Calculated properties

Within r2SCAN, Ru2CuAl (space group I-4m2) (on the lattice of Ag2CuAl) is found to have an in-plane ρλ product of 10.79 10⁻¹⁶ Ω m² and a ρλ figure of merit for c-axis transport of 15.43 10⁻¹⁶ Ω m².
Within PET-OMAD-S (machine-learned potential), Al (space group Fm-3m) (+2% [001] uniaxial strain) is found to have a volume of 16.3 Å3/atom. Experiment gives unstrained Al (Fm-3m) a volume of 16.41 Å³/atom (diffraction).